[QSGW with the vertex] S (R-3): quasiparticle band gap from QSGW including vertex corrections = 3.87 eV, lowest direct QP bandgap (QSGW incl. vertex correction) = 3.89 eV; vs experiment: S (Fddd): band gap = 2.65 eV (direct)
[QSGW with the vertex] GaSe (Pnnm): quasiparticle band gap from QSGW including vertex corrections = 1.91 eV, lowest direct QP bandgap (QSGW incl. vertex correction) = 2.43 eV; vs experiment: GaSe (2H epsilon layered hexagonal, P-6m2): smallest direct gap = 2.02 eV (300 K, optical absorption); GaSe (P-6m2): band gap = 1.99 eV (micro-photoluminescence peak at room temperature)
[QSGW with the vertex] NaLiCdSiSe4 (Pc): quasiparticle band gap from QSGW including vertex corrections = 4.09 eV, lowest direct QP bandgap (QSGW incl. vertex correction) = 4.23 eV
[QSGW with the vertex] calcite-type AlBO3: quasiparticle band gap from QSGW including vertex corrections = 10.26 eV, lowest direct QP bandgap (QSGW incl. vertex correction) = 10.37 eV
[QSGW with the vertex] Zn7Be5Si6O24 (P1): quasiparticle band gap from QSGW including vertex corrections = 8.23 eV, lowest direct QP bandgap (QSGW incl. vertex correction) = 8.23 eV